How well do first-principles methods describe AuSbTe (C2/c)?

Highest zone-center phonon (calculated without LO-TO splitting). Measurements give 159 cm⁻¹ (micro-Raman). Calculations give 150.5 cm⁻¹ with PET-OMat-S (machine-learned potential), 166.4 cm⁻¹ with DFT (r2SCAN), 167 cm⁻¹ with r2SCAN+rVV10 and 161.9 cm⁻¹ with DFT-PBEsol.